Compound & Space group & System & Functional & Remark & Result & experimental value \\
\hline
Ni₃Sn₂Sb₂ & Cm & - & PET-OMat-S (machine-learned potential) & - & formation energy -0.21 eV/atom & - \\
YFe₂B₂ & I4/mmm & ε_biax = -3% in the (100) plane & DFT (LDA) & - & net magnetic moment μ 0.26 μB per atom & - \\
RhPt & R3̄m & +2.25% shear deformation between [0001] and [112̄0] & RPBE & - & calculated band gap 0.00 eV & - \\
HfZrO4 & Pc & -0.5% biaxial strain in the (001) plane & DFT (PBE) & - & V/N 11.4 Å3/atom & - \\
cuprous chloride & Fm3̄m & - & DFT (r2SCAN) & - & calculated band gap 1.22 eV & CuCl (F-43m): band gap 3.4 eV \\
HfTi₃O₈ & Cm & under biaxial strain of +2.4% in the (010) plane, other dimensions fixed & SevenNet-l3i5+D3(BJ) (machine-learned potential) & - & energy difference ΔE with respect to the unstrained lattice 17.03 meV atom⁻¹; average in-plane stress (tensile positive) 8.430 GPa & - \\
Na₃Li₂F₅ & R3̄m & +3% [0001] uniaxial strain & DFT (PBEsol) & - & V/N 10.8 Å3/atom & - \\
W₂Se₃Te & P3m1 & external pressure of 4 GPa & PBE0@PBE & - & calculated lowest direct band-gap energy E_dir 2.407 eV & - \\
tungsten diarsenide & I4/mmm & - & DFT (PBE) & - & formation energy 0.25 eV/atom & - \\
body-centered cubic nickel & - & - & r²SCAN+rVV10 & - & V/N 10.5 Å3/atom & Ni (Fm-3m): volume 10.94 Å³/atom (293 K, diffraction) \\
K₂BiAsSnS₆ & P3 & - & DFT (r2SCAN) & - & V/N 27.1 Å3/atom & - \\
SrMg₃ & P6₃/mmc & under biaxial strain of +2.25% in the (0001) plane, other dimensions fixed & MACE-MPA-0 (machine-learned potential) & - & energy difference ΔE with respect to the unstrained lattice 3.803 meV atom⁻¹; average in-plane stress (tensile positive) 0.858 GPa & - \\
PtNi₃Ge₄ & Cmmm & external pressure of 6 GPa & DFT (PBEsol) & - & V/N 12.9 Å3/atom & - \\
W₃Mo & Cmmm & - & PW91 & - & density of states within about 0.2 eV of the Fermi energy 0.507 states/eV per atom; Fermi velocity averaged over the Fermi surface 7.374 10⁵ m/s & - \\
MnFeCo₃Ni₃ & P4̄m2 & - & MEAM (force field) & - & polycrystalline shear modulus in the Voigt-Reuss-Hill approximation 78.74 GPa; VRH Young's modulus 207.5 GPa; single-crystal elastic constant C11 263.3 GPa; single-crystal elastic constant C12 153.6 GPa; single-crystal elastic constant C13 150.5 GPa; single-crystal elastic constant C33 269.3 GPa & - \\
copper(II) oxide & P6₃/mmc & external pressure of 2 GPa & PBE+D3(BJ) & doubtful & density of states within about 0.4 eV of the Fermi energy 0.942 states/eV per atom & - \\
CdZnSeTe & R3m & +1.5% [11̄00] uniaxial strain & DFT (r2SCAN) & without LO-TO splitting & highest-frequency Γ mode without LO–TO splitting 204 cm^-1 & - \\
NbTiReWS₈ & Pmm2 & - & DFT (PBE) & doubtful: it includes the strain energy of another functional's geometry & formation energy -0.89 eV/atom & - \\
Li₁₂Ga₄SO₁₁ & Amm2 & - & r²SCAN+rVV10 & doubtful & directionally averaged hole effective mass (harmonic mean) 2.000 mₑ & - \\
TiMoTe4 & C2/m & +1% uniaxial strain along [010] & rev-vdW-DF2 & - & unit-cell parameter a 27.99 Å; b-axis length 3.630 Å; unit cell dimension c 6.316 Å; density 6.945 g cm⁻³; mean NN distance 2.749 Å; minimum first-shell distance around Ti 2.759 Å & - \\
CoNiTe2 & P-3m1 & -2% uniaxial strain along [0001] & SevenNet-l3i5 (machine-learned potential) & - & lowest q = 0 optical phonon frequency ν_opt (minus sign if imaginary) -38.43 cm^-1 & - \\
zincblende SiGe & F4̄3m & - & DFT (PBEsol) & - & calculated band gap 0.46 eV & Si0.5Ge0.5 (alloy, amorphous): optical gap 1.45 eV (film, hydrogenated a-Si,Ge:H, about 50 at.% Ge, glow discharge, Tauc plot) \\
grattarolaite (Fe₃PO₇) & R3m & ε_biax = -0.75% in the (0001) plane & DFT (PBEsol) & not the ground state & maximum atom-resolved spin moment 3.694 μB; energy difference ΔE with respect to the unstrained lattice 0.650 meV atom⁻¹; average in-plane stress (tensile positive) -1.147 GPa & unstrained Fe3PO7 (rhombohedral, R3m): ordered moment 4.14 μB (for Fe, neutron powder diffraction) \\
InGaO₃ & Cm & - & DFT (r2SCAN) & without LO-TO splitting & highest-frequency Γ mode without LO–TO splitting 757 cm^-1 & - \\
FeCoGeSi & P21 & - & DFT (PBE) & - & V/N 11.8 Å3/atom & - \\
Y₂VN₂O₂ & P6̄m2 & external pressure of 2.5 GPa & DFT (PBEsol) & - & net magnetic moment μ 0.09 μB per atom & - \\
SnSSe & R3m & - & PBE+D3(BJ) & - & density 5.626 g cm⁻³; mean NN distance 2.711 Å; unit-cell parameter a 3.729 Å; unit cell dimension c 16.89 Å; mean distance d_avg of the 6 nearest atoms from the Sn site 2.727 Å & - \\
SnSiGeO₆ & P2 & - & TPSS & doubtful & directionally averaged hole effective mass (harmonic mean) 2.690 mₑ & - \\
Ni4GePt & P-6m2 & - & DFT (PBEsol) & - & V/N 11.9 Å3/atom & - \\
manganese(II) selenide & I4̄m2 & ε_biax = -1% in the (110) plane & DFT (LDA) & - & unit-cell parameter a 3.986 Å; unit cell dimension c 5.384 Å; density 5.202 g cm⁻³; mean NN distance 2.405 Å; minimum first-shell distance around Se 2.405 Å; longest Se–X distance (X = first-shell neighbor) 2.405 Å & unstrained MnSe (cubic, Fm-3m): density 5.59 g/cm³ (288 K) \\
HfTi₂NbN₄ & Pmm2 & external pressure of 6 GPa & DFT (PBE) & - & unit-cell parameter a 3.058 Å; b-axis length 4.360 Å; unit cell dimension c 6.153 Å; density 8.564 g cm⁻³; mean NN distance 2.134 Å; minimum first-shell distance around Nb 2.173 Å & - \\
1T-hafnium diselenide & P3̄m1 & - & PBE+D3(BJ) & - & static dielectric constant ε0 43.0 & static permittivity 38.2 (in the basal plane, infrared reflectivity) \\